First-principles data

According to r2SCAN+U, tetragonal CrClF2 in I41/amd has a maximum altermagnetic spin splitting of 0.31 eV, an avg. altermagnetic splitting ΔE_avg of 0.074 eV and an energy of the lowest non-altermagnetic order relative to the lowest altermagnetic order of 9.7 meV per magnetic atom.
According to r2SCAN, monoclinic NaNiFeO4 in P2/m (remark: the magnetic order is undecided) has a magnetization M of 0.4 μB per atom.
According to r2SCAN, full-Heusler LiPd2Ge has a calculated band gap Eg of 0.0 eV. In the lab, LiPd2Ge (Fm-3m) shows a band gap of 0 eV (a metal, no gap).
According to r2SCAN+rVV10, rhombohedral NaAgPdBr6 in R3 has a mean atomic volume of 26 Å^3/atom.
At the PBE level, trigonal rubidium hexafluoromanganate(IV) in P-3m1 shows a site magnetic moment (max.) of 2.39 μB, a μ0M of 0.00 T and an energetic preference for ferromagnetism over the lowest-lying alternative ordering of -1 meV per magnetic atom.
At the PBE level, Zr2TiSi6 in Cmcm shows a magnetization M of 0.0 μB per atom.
At the PBE level, tetragonal magnesium manganite shows a density of 4.20 g/cm³, an energy above the convex hull of competing phases of -11 meV per atom and an energy of cohesion of 5.08 eV atom⁻¹.
According to r2SCAN+rVV10, monoclinic mercury(I) oxide in C2/c has a density of 12.16 g/cm³, an energy above the convex hull of competing phases of 18 meV per atom and an energy of cohesion of 1.73 eV atom⁻¹.